- CsIO3 (R3m), under biaxial strain of -0.8% in the (0001) plane: HSE06@PBE theoretical energy band gap 4.10 eV; vs observed: unstrained CsIO3 (R3m): band gap = 4.2 eV (powder)
- Pd3ZnO6 (Cmmm): MN12-L theoretical energy band gap 0.36 eV
- TiHfCa3O7 (I4mm), at 4 GPa: DD-PBE0 theoretical Eg^dir 4.040 eV
- CuAsN2 (Fdd2), I-42d order: DFT (r2SCAN) cell volume per atom 11.1 Å3/atom
- GaCdAsSe (R3m): PET-OMat-S (machine-learned potential) G_Hill 24.73 GPa, Hill-averaged Young's modulus 63.59 GPa, single-crystal elastic constant C11 82.94 GPa, single-crystal elastic constant C12 30.32 GPa, single-crystal elastic constant C13 29.29 GPa, single-crystal elastic constant C33 103.5 GPa
- Sc2PtAl4Ge2 (I4/mmm): SevenNet-0 (machine-learned potential) cell volume per atom 18.1 Å3/atom
- HgBaNaSb (F-43m): PET-OMat-S+D3(BJ) (machine-learned potential) (remark: without LO-TO splitting) highest-frequency Γ mode without LO–TO splitting 125 cm^-1
- Pb4CdS4Se (R3m), +2.25% strain applied along the [11-20] axis: DFT (r2SCAN) ⟨ε⊥⟩ -0.738 %
- Ge2HfSe2Te2 (C2/m): DFT (LDA) (remark: doubtful: it includes the strain energy of another functional's geometry) formation enthalpy -0.35 eV atom⁻¹
- Ga3Al5As8 (Cm): WC theoretical energy band gap 1.09 eV
- SbGaSe2Te (R3m), at 8 GPa: r2SCAN+D3(BJ) cell volume per atom 22.5 Å3/atom
- InFe6Sb (P4/mmm), under biaxial strain of +1.2% in the (001) plane: DFT (PBEsol) near-Fermi-level density of states (DOS, window half-width ≈ 0.2 eV) 0.920 states/eV per atom, spin polarization ratio near the Fermi energy -40.36 %, maximum local spin moment 2.375 μB, magnetocrystalline anisotropy per atom (positive favours an easy axis over an easy plane) -0.044 meV/atom, magnetocrystalline anisotropy constant K (K > 0 for an easy axis) -0.533 MJ/m³, orbital magnetic moment of the most magnetic element 0.064 μB